1. WTiSSe3 (P3m1): MACE-MPA-0 (machine-learned potential) (remark: doubtful: it includes the strain energy of another functional's geometry) enthalpy of formation -0.8 eV atom⁻¹
2. InSb (P4/nmm): r²SCAN (remark: doubtful: it includes the strain energy of another functional's geometry) enthalpy of formation 0.2 eV atom⁻¹ [experiment: InSb (zincblende, F-43m): formation enthalpy -30.5 kJ/mol (300 K)]
3. Sr3SiSe (P3m1): r²SCAN enthalpy of formation -0.9 eV atom⁻¹
4. ordered Hf0.4Zr0.6O2 (R-3m): GGA-PBE enthalpy of formation -3.4 eV atom⁻¹
5. Zr3C2N (P-31m): GGA-PBEsol enthalpy of formation -1.1 eV atom⁻¹
6. ScSbO3 (R3m): GGA-PBEsol enthalpy of formation -2.4 eV atom⁻¹
7. ScFe3Pt3P4 (Amm2), spins ferromagnetic: r²SCAN (remark: doubtful: it includes the strain energy of another functional's geometry) enthalpy of formation -0.6 eV atom⁻¹
8. Cs2AgGaCl6 (Fm-3m): SevenNet-0 (machine-learned potential) enthalpy of formation -1.4 eV atom⁻¹
9. BaClI (F-43m): GGA-PBE enthalpy of formation -2.2 eV atom⁻¹
10. LaBiAl2O6 (P4/mmm): GGA-PBEsol enthalpy of formation -2.8 eV atom⁻¹
11. ordered Ba0.5Ca0.5CO3 (R-3m): GGA-PBEsol enthalpy of formation -2.3 eV atom⁻¹
12. Hf2TiGeO8 (P2/m): GGA-PBEsol enthalpy of formation -3.0 eV atom⁻¹
13. ordered ReS1.5Te0.5 (P3m1): LDA (remark: doubtful: it includes the strain energy of another functional's geometry) enthalpy of formation -0.3 eV atom⁻¹
14. MoNb4N5 (Immm): PBE+SOC (remark: doubtful: it includes the strain energy of another functional's geometry) enthalpy of formation -1.0 eV atom⁻¹
15. ilmenite CdTiO3 (R-3): r²SCAN (remark: doubtful: it includes the strain energy of another functional's geometry) enthalpy of formation -2.6 eV atom⁻¹ [experiment: formation enthalpy -1231 kJ/mol (298 K, Barin's thermochemical tables)]
16. NbPtS2Se2 (P2/m): LDA enthalpy of formation -0.6 eV atom⁻¹